Li₂MnO₈V₃ (space group R3m, No. 160) was studied in DFT (r2SCAN), where its largest single-site spin moment (m_max) equals 4.228 μB. cubic AsB was studied in DFT (r2SCAN), where its conduction-band effective mass equals 0.29 m_e. Cl₃CsCu₂ (space group Cmcm, No. 63) (under biaxial strain of -0.8% in the (001) plane) was studied in DFT (r2SCAN), where its calculated lowest direct band-gap energy E_dir equals 2.302 eV. In the lab, Cl3CsCu2 (Cmcm) shows an optical gap of 4.33 eV (film, 90 K, optical absorption). Within PBEsol+U, AuO₄Re (space group I4₁/a, No. 88) (using the AgReO₄ cell parameters) is found to have a calculated VBM–CBM gap of 0.75 eV. Within DFT (PBE), Re2Al (space group I4/mmm) (remark: doubtful: it includes the strain energy of another functional's geometry) is found to have a formation energy of -0.23 eV per atom. Within LAK, PbSe₂Zn (space group P3m1, No. 156) is found to have a calculated lowest direct band-gap energy E_dir of 1.717 eV. Within DFT (r2SCAN), LaO₃Y (space group C2/m, No. 12) (under biaxial strain of -3% in the (001) plane) is found to have a directional harmonic mean hole mass ⟨1/m_h*⟩⁻¹ of 1.887 m_e, a strain energy per atom of 24.69 meV atom⁻¹ and an average in-plane stress (tensile positive) of -8.823 GPa. Within DFT (PBE), CrPtSi (space group Pnma, No. 62) is found to have a calculated lowest unoccupied minus highest occupied band energy on the Brillouin-zone sampling grid (can exceed the band gap, 0 if smaller than 0.1 eV) of 0.00 eV. Within DFT (PBE), Al₂BiLaO₆ (space group P4/nbm, No. 125) is found to have a density of 7.437 g/cm³, an average nearest-neighbor distance of 2.035 Å, an a-axis length of 5.382 Å and a c-axis lattice parameter of 7.675 Å. NTi (using the TiC cell parameters) was studied in DFT (PBE) (remark: without LO-TO splitting), where its highest Γ-point phonon frequency equals 441 1/cm. S₃Se₅Sn₃Ti (space group P3m1, No. 156) was studied in MACE-MPA-0+D3(BJ) (machine-learned potential), where its formation energy equals -0.62 eV per atom. Within DFT (r2SCAN), As₂In₃P (space group Imm2, No. 44) (remark: without LO-TO splitting) is found to have a highest Γ-point phonon frequency of 310 1/cm.